At the r²SCAN+rVV10 level, ordered TlI$_{0.5}$Br$_{0.5}$ (Pmma) shows a formation energy from the elements of -0.82 eV atom⁻¹.
At the a learned potential, Reuss's bound at 300 K, on a structure that the potential relaxed and DFT didn't level, Li$_{3}$ScTe$_{3}$ (R-3) shows a Reuss bulk modulus at room temperature from a machine-learning interatomic potential of 32.2 GPa.
According to r2SCAN, LiPt$_{8}$Ga$_{16}$ (Fm-3m) has a magnetization M of 0.00 μ_B/atom.
According to a learned potential, harmonic, on a structure that the potential relaxed and DFT didn't, KAu$_{4}$Tl$_{4}$ (P4$_{2}$/nmc) (element: K) has a lowest Γ-point optical phonon frequency from a machine-learned potential (negative if imaginary) of -24 1/cm, a highest Γ-point phonon frequency without LO-TO splitting (machine-learning potential) of 157 1/cm, a phonon ω$_{min}$ over cell-doubling q (ML potential, < 0 if imaginary) of -18 1/cm, a frequency of the most unstable phonon mode with a machine-learned interatomic potential (negative, or 0 if all modes are stable) of -24 1/cm and a highest phonon frequency from a machine-learned interatomic potential of 157 1/cm.
At the r²SCAN+rVV10 level, ferroelectric KDA shows a magnetization M of 0.00 μ_B/atom.
According to PBEsol with the coupling to phonons, Re2BeAl (P4mm) has an electronic specific heat coefficient γ of 4.71 mJ/(mol K²).
At the r²SCAN+rVV10 level, K$_{2}$CdZnSb$_{2}$ (Pmma) shows a volumetric mass density of 4.31 g cm⁻³, an energy above the convex hull of competing phases of 22 meV atom⁻¹ and a crystal binding energy relative to isolated atoms of 2.23 eV atom⁻¹.
At the GW (G₀W₀@r²SCAN) level, LiThTeF$_{3}$ (P-6m2) (start: r²SCAN) shows a calculated bandgap of 1.04 eV.
At the LDA level, La$_{2}$Sc$_{2}$Pb$_{2}$C (I4/mmm) shows a volumetric mass density of 7.71 g cm⁻³ and a total density of states (TDOS) at E$_{F}$ of 0.16 per eV per atom.
At the r2SCAN level, Au$_{3}$Si (Pnma) shows a formation energy from the elements of 0.08 eV atom⁻¹.
At the r2SCAN level, PbGeP2Se6 (P21) shows a magnetization M of 0.00 μ_B/atom.
According to r2SCAN, Tl$_{3}$NbO$_{4}$ (P321) has a volumetric mass density of 7.11 g cm⁻³, an energy above the convex hull of competing phases of 19 meV atom⁻¹ and a crystal binding energy relative to isolated atoms of 4.70 eV atom⁻¹.
At the r2SCAN level, ScTaO4 (I-4m2) shows a magnetization M of 0.00 μ_B/atom.
At the at 1064 nm, r²SCAN carried to HSE06's gap by Miller's rule level, ordered Ga$_{0.5}$Al$_{0.5}$N (P3m1) (wavelength: 1064) shows a maximum phase-matched d$_{eff}$ at 1064 nm of 0.00 pm/V, a nonlinear optical figure of merit d²/n³ for phase matching at 1064 nm of 0.00 pm²/V², a powder d$_{eff}$ (λ = 1064 nm) of 0.99 pm/V and a maximum SHG coefficient d for parallel pump and harmonic polarizations at 1064 nm of 1.44 pm/V.
According to r²SCAN+U, Na2LiCoF6 (I4/m) has a magnetization M of 0.00 μ_B/atom.
At the isotropic Eliashberg theory in PBEsol level, SrCoB (P4/nmm) shows a superconducting critical temperature T$_{c}$ from the isotropic Eliashberg equations of 0.0 K.
At the r²SCAN+rVV10 level, TiO2 (P-31m) shows a magnetization M of 0.00 μ_B/atom.
At the r2SCAN level, perovskite samarium scandate (remark: without LO-TO splitting) shows an ω$_{max}$(Γ) of 668 1/cm. In experiments on SmScO3 (Pnma), the highest zone-centre phonon is 665 cm⁻¹ (295 K, polarized Raman).
At the r2SCAN level, SrYS2 (P63/mmc) (remark: the magnetic order is undecided) shows a max. atomic moment of 0.19 Bohr magnetons and an absolute value of the spin polarization at E$_{F}$ of 2 %.
At the HSE06 level, Li$_{2}$B$_{2}$O$_{5}$ (C2) shows a calculated bandgap of 6.78 eV.
At the HSE06 level, NaLi$_{2}$Sb (Fm-3m) shows a calculated minimum vertical gap between the valence and conduction bands of 2.45 eV, a volumetric mass density of 3.37 g cm⁻³ and an energy above the convex hull of competing phases of -10 meV atom⁻¹.
According to r2SCAN, LaRh2B2C (I4/mmm) has a volumetric mass density of 8.08 g cm⁻³, an energy above the convex hull of competing phases of -19 meV atom⁻¹, a crystal binding energy relative to isolated atoms of 6.47 eV atom⁻¹ and a total density of states (TDOS) at E$_{F}$ of 0.33 per eV per atom.
According to r²SCAN+rVV10, LiYSn (P6$_{3}$mc) has an atomic volume of 23.0 Å³/atom.
According to r2SCAN, Li$_{2}$CaSiO$_{4}$ (lithium calcium silicate) (I-42m) has a total (electronic + ionic) dielectric constant of 9.1.